{"compound": "RbCdIrBrCl5", "space_group": "P1", "method": "HISS", "shear modulus (VRH average) [GPa]": 7.33, "E_VRH [GPa]": 19.39, "max. Γ phonon freq. (computed cell) [1/cm]": 329.9, "E_mix (ref. RbCdIrCl6 and RbCdIrBr6, both P312) [meV atom⁻¹]": 0.128, "Hill-averaged Poisson ratio": 0.322, "polycrystalline longitudinal sound velocity [km/s]": 2.673}
{"compound": "Ta2Ti2GeSi", "space_group": "P4mm", "system": "[110], [001] shear strain component = +0.75%", "method": "GGA-PBEsol", "near-Fermi-level density of states (DOS, window half-width ≈ 0.2 eV) [states/eV per atom]": 0.561, "strain-induced change in total energy [meV atom⁻¹]": 0.222, "tangential stress [GPa]": 0.614}
{"compound": "sphalerite-type CdSe", "method": "vdW-DF-cx", "average volume per atom [A^3/atom]": 28.3, "lab value": "CdSe (P63mc): volume 28.05 Å³/atom (diffraction)"}
{"compound": "SrCuAsF", "space_group": "P4/nmm", "system": "[100], [001] shear strain component = +3.38%", "method": "SevenNet-0 (machine-learned potential)", "lowest zone-centre optic mode frequency (negative when imaginary) [1/cm]": 57.00}
{"compound": "Hf2V2CN3", "space_group": "Cmmm", "method": "r2SCAN meta-GGA", "theoretical band gap [eV]": 0.00}
{"compound": "Pt5Ag", "space_group": "P4/mmm", "method": "PET-OMat-S (machine-learned potential)", "ΔEf [eV/atom]": 0.01}
{"compound": "Ga3AlPBi3", "space_group": "Pmm2", "method": "r2SCAN meta-GGA", "near-Fermi-level density of states (DOS, window half-width ≈ 0.4 eV) [states/eV per atom]": 0.050}
{"compound": "Zr2CTe", "space_group": "P63/mmc", "method": "PET-MAD-S 1.6 (machine-learned potential)", "lowest zone-centre optic mode frequency (negative when imaginary) [1/cm]": 84.04}